OFR2 gives tetragonal ordered Ca<sub>5</sub>Mg<sub>0.5</sub>Cd<sub>0.5</sub> in I4/mmm, tetragonal a volume of 37 Å³/atom.

r2SCAN meta-GGA gives monoclinic ScPS<sub>2</sub>Se<sub>2</sub> in C2, monoclinic a conduction-band effective mass of 1.02 m₀.

DFT-LDA gives alpha-SnSe in Pnma, orthorhombic (+1.6% uniaxial strain parallel to [100]) a strain-induced change in total energy of 1.157 meV atom⁻¹ and an axial stress under uniaxial loading (tensile positive) of 0.863 GPa.

GGA-PBEsol gives rock salt CsF (+0.8% uniaxial strain parallel to [001]) a conduction-band effective mass of 0.40 m₀.

r2SCAN meta-GGA gives trigonal Ga<sub>4</sub>In<sub>2</sub>PSb<sub>5</sub> in P3m1, trigonal ((11-20)-plane biaxial strain: -1.2%) a volume of 29 Å³/atom.

PET-MAD-S 1.6 (machine-learned potential) gives monoclinic MgGeO<sub>3</sub> in C2/m, monoclinic a B<sub>0</sub> of 129 GPa. When MgGeO3 (ilmenite, R-3) is measured, the bulk modulus is 195 GPa (powder, isothermal, diamond anvil cell XRD).

MS1 gives cubic Fr<sub>2</sub>KYI<sub>6</sub> in Fm-3m, cubic (remark: doubtful) a conduction-band effective mass of 1.32 m₀.

SG4 gives orthorhombic V<sub>2</sub>CuRuNi<sub>2</sub>Ga<sub>2</sub> in C222, orthorhombic a volume of 12 Å³/atom.

revTPSS predicts that rhombohedral ordered Ga<sub>0.75</sub>Al<sub>0.25</sub>As<sub>0.75</sub>Sb<sub>0.25</sub> in R3m, rhombohedral (remark: doubtful: it includes the strain energy of another functional's geometry) has a heat of formation of -0.3 eV atom⁻¹.

DFT-LDA gives monoclinic Ba<sub>5</sub>SnS<sub>6</sub> in C2/m, monoclinic (remark: doubtful) a reciprocal of the direction-averaged inverse hole effective mass of 1.811 m₀.

HSE06 hybrid DFT gives alpha-Li<sub>2</sub>O (+1.5% uniaxial strain parallel to [001]) a volume of 8 Å³/atom. When unstrained Li2O (Fm-3m) is measured, the volume is 8.23 Å³/atom (diffraction).

DFT-LDA gives Sc2MnOs2Sn in P-3m1 a net magnetization of 0.5 μB per atom.

GGA-PBEsol predicts that orthorhombic AlO in Immm, orthorhombic has a density ρ of 2.846 g/cm³, a ⟨d<sub>NN</sub>⟩ of 1.893 angstrom, a unit cell dimension a of 3.218 angstrom, a cell parameter along the b axis of 3.750 angstrom, a c lattice constant of 8.314 angstrom and a mean bond length between the Al site and its 4 nearest neighbours of 1.928 angstrom.

r2SCAN meta-GGA gives elpasolite Cs2LiYCl6 in Fm-3m a unit cell dimension a of 10.47 angstrom, a density ρ of 3.319 g/cm³ and a ⟨d<sub>NN</sub>⟩ of 2.827 angstrom. In experiments on Cs2LiYCl6 (Fm-3m), a = 10.479 Å (elpasolite (cubic K2NaAlF6 type), powder X-ray diffraction) and the density is 3.31 g/cm³.

rVV10 predicts that Hf2TiSe4Te2 in P3m1 (+6.75% shear strain between [11-20] and [0001]) has a theoretical electronic band gap of 0.0 eV.

HSE06 hybrid DFT gives orthorhombic FrPtH in Cmcm, orthorhombic (remark: doubtful) a reciprocal of the direction-averaged inverse hole effective mass of 0.924 m₀.